orthorhombic VRh (No. 65), uniaxial strain ∥ [001]: +1.6% by DFT-HSE06 -> V/N 13.3 Å^3/atom; vs experimental value: unstrained VRh (P4/mmm): volume = 13.58 Å³/atom (diffraction)
SnGeS4 (I-4), +4.5% biaxial strain in the (100) plane by DFT-PBEsol -> V/N 27.2 Å^3/atom
monoclinic Zn₂CoNi (No. 12) by SevenNet-l3i5 (machine-learned potential) -> V/N 12.3 Å^3/atom
β-GaS (P63/mmc), -2.25% uniaxial strain along [0001] by r²SCAN+D3(BJ) -> V/N 21.0 Å^3/atom; vs experimental value: unstrained GaS (P63/mmc): volume = 21.57 Å³/atom (diffraction)